Calculated properties

Within AM05, the (311) surface of Sr (space group Im-3m) (6.5 Å film) (remark: doubtful) is found to have a density of states within about 0.2 eV of the Fermi energy of 0.705 states/eV per atom.

Within PBEsol, a (100)-oriented surface of MoGeSi (space group I4mm) (8.2 Å film) is found to have a density of states within about 0.2 eV of the Fermi energy of 0.665 states/eV per atom.

Within PBE, the (001) surface of MoP4 (space group C2/c) (5.4 Å film) is found to have a density of states within about 0.2 eV of the Fermi energy of 0.429 states/eV per atom.

The (11-20) surface of FeNi (space group P-6m2) (7.6 Å film) was studied in PBE, where its density of states within about 0.2 eV of the Fermi energy equals 1.103 states/eV per atom, its spin polarization near EF equals -66.07 % and its maximum local spin moment equals 2.949 μ_B.

Within PBE, a (001) film of CaSi (about 10 Å thick, with Sr for the outermost Ca) (remark: doubtful) is found to have a density of states within about 0.2 eV of the Fermi energy of 0.264 states/eV per atom.

Within LDA, a (110) slab of TaB (about 11 Å thick, with Hf for the outermost Ta) is found to have a density of states within about 0.2 eV of the Fermi energy of 0.468 states/eV per atom.

InGaSbBi (space group R3m) was studied in PBEsol, where its density of states within about 0.2 eV of the Fermi energy equals 0.102 states/eV per atom.

A (001)-oriented surface of Al2Ga (space group C2/c) (11.5 Å film) was studied in PBEsol (remark: doubtful), where its density of states within about 0.2 eV of the Fermi energy equals 0.558 states/eV per atom.

A (010)-oriented surface of Mo2W2NbTa (space group Amm2) (6.8 Å film) was studied in PBEsol, where its density of states within about 0.2 eV of the Fermi energy equals 0.952 states/eV per atom.

Within PBE, a (100)-oriented surface of ZrLuSb (space group I4/mmm) (6.4 Å film) is found to have a density of states within about 0.2 eV of the Fermi energy of 1.215 states/eV per atom.

Within PBE, hcp Co (space group P6_3/mmc) is found to have a density of states within about 0.2 eV of the Fermi energy of 0.881 states/eV per atom, a spin polarization near EF of -66.08 % and a maximum local spin moment of 1.732 μ_B. Experimentally, it has an ordered moment of 1.71 μB (powder, for Co).

A (001)-oriented surface of TiSe (space group Pnma) (12.3 Å film) was studied in PBE, where its density of states within about 0.2 eV of the Fermi energy equals 1.112 states/eV per atom.

Within PBE+D3(BJ), a 2D sheet of TaSSe (space group P2_1/m) (3 layers) is found to have a density of states within about 0.2 eV of the Fermi energy of 0.482 states/eV per atom.

Within PBE, a (100) film of TiSi (about 10 Å thick, with V for the outermost Si) is found to have a density of states within about 0.2 eV of the Fermi energy of 0.960 states/eV per atom.

A (010)-oriented surface of VTiO4 (space group Cmmm) (6.5 Å film) was studied in PBEsol, where its density of states within about 0.2 eV of the Fermi energy equals 0.245 states/eV per atom, its spin polarization near EF equals 97.39 % and its maximum local spin moment equals 0.969 μ_B.

A (100)-oriented surface of MoTiC (space group I-4m2) (8.5 Å film) was studied in LDA, where its density of states within about 0.2 eV of the Fermi energy equals 0.794 states/eV per atom.